When LaTe (Fm-3m) is measured, the volume is 32.91 Å³/atom (diffraction).
Q: What does PBEsol give for rock-salt LaTe (Fm-3m)?
A: The volume is 32.5 Å³ per atom.

Q: What does MACE-MPA-0 (machine-learned potential) give for HfCo2Si2(100) (I4/mmm) (3.7 Å slab)?
A: The surface energy is 2.35 J/m².

Experimentally, TiNi3 (P63/mmc) has a volume of 11.67 Å³/atom (diffraction).
Task: estimate the MACE-MPA-0 (machine-learned potential) result for eta-TiNi3 (P63/mmc).
Answer: volume 11.8 Å³ per atom

Task: estimate the PBEsol result for SnGeTe2 (P4/mmm).
Answer: formation energy -0.16 eV per atom

Q: What does AM05 give for the neutral point defect Si_{i} in GeSi11 (Cm) (Si-rich case, periodic cell with 36 atoms) (remark: doubtful)?
A: The formation energy is 2.69 eV.

Q: What does optB86b-vdW give for the neutral point defect V_{O} (site 1 of 3) in TiHf3O8 (C222) (supercell size: 36 atoms, reference: pure elements) (remark: doubtful: it includes the strain energy of another functional's geometry)?
A: The formation energy is 6.45 eV.

Task: estimate the PBE result for the neutral point defect V_{Se} in a sheet of Ga2SeS (supercell size: 48 atoms, reference: pure elements).
Answer: formation energy 2.06 eV

Q: What does LDA give for the point defect W_{Mo} (next to 3 C and 3 N) in Cr2Mo2CN3 (P3m1) (25% W doping)?
A: The density of states within about 0.4 eV of the Fermi level is 0.508 states/eV per atom.

Q: What does RPBE give for TiSi2(010) (Immm) (5.1 Å slab)?
A: The density of states at the Fermi level is 0.840 states/eV per atom.

Task: estimate the r²SCAN result for V substituting for Mo in TiMoCN (P3m1) (1 in 9) (remark: doubtful: the cells may differ in a second way, such as a distortion that only some of them made, so their differences needn't come from the stated change).
Answer: density of states within about 0.4 eV of the Fermi level 0.580 states/eV per atom

Task: estimate the PBE result for the neutral point defect V_{N} (site 4 of 4) in Ge3N4 (P31c) (periodic cell with 28 atoms).
Answer: mean outward shift of the defect site's first shell of neighbours -0.086 Å and largest shift of a host atom 0.087 Å

Q: What does RPBE+D3 give for Al2Lu2GeSi(100) (Imm2) (7.9 Å slab)?
A: The density of states within about 0.2 eV of the Fermi level is 0.442 states/eV per atom.

Measurements on ZrO2 (phase not stated) find a band gap of 5.8 eV (gate oxide).
Task: estimate the HSE06@PBE result for the neutral point defect O_{i} in ferroelectric orthorhombic ZrO2 (periodic cell with 24 atoms).
Answer: theoretical widest gap near the Fermi level 5.516 eV and theoretical gap between filled and empty levels 5.516 eV

Q: What does PBEsol give for a neutral B vacancy in AlBN2 (P3m1) (under -1.6% of biaxial strain in the (0001) plane, 36-atom cell, from the pure elements)?
A: The formation energy is 7.00 eV.

Task: estimate the PBEsol result for Sn2Ge3Se2TeS2 (Cm).
Answer: formation energy -0.27 eV per atom

Q: What does PW91 give for the (111) surface of L12 Fe3Pt (Pm-3m) (8.6 Å film)?
A: The theoretical band gap is 0.00 eV.